DFT results

CH<sub>7</sub>N<sub>5</sub>O<sub>3</sub> in P-1, no. 2 by r2SCAN+rVV10 => cell volume per atom 8.4 A^3/atom [experiment: volume = 9.08 Å³/atom (296 K, diffraction)]
titanium vanadium aluminum nitride (Ti<sub>3</sub>VAl<sub>2</sub>N<sub>2</sub>) in P3m1, no. 156 by r²SCAN => cell volume per atom 12.7 A^3/atom
V12WAl3 in Pmmm by r²SCAN => cell volume per atom 13.8 A^3/atom
V4WS8 in P63/mmc by r²SCAN => cell volume per atom 16.5 A^3/atom
SmYGeI<sub>2</sub> in P3m1, no. 156 by r2SCAN+rVV10 => cell volume per atom 33.3 A^3/atom
Zr<sub>2</sub>CoSn<sub>2</sub> intermetallic in C2/m, no. 12 by r²SCAN => cell volume per atom 20.2 A^3/atom
cesium ytterbium cobalt oxide (CsYbCoO<sub>3</sub>) in Cmcm, no. 63 by r2SCAN+U => cell volume per atom 17.7 A^3/atom
KTeO<sub>2</sub>Br in P2<sub>1</sub>/m, no. 11 by r²SCAN => cell volume per atom 23.2 A^3/atom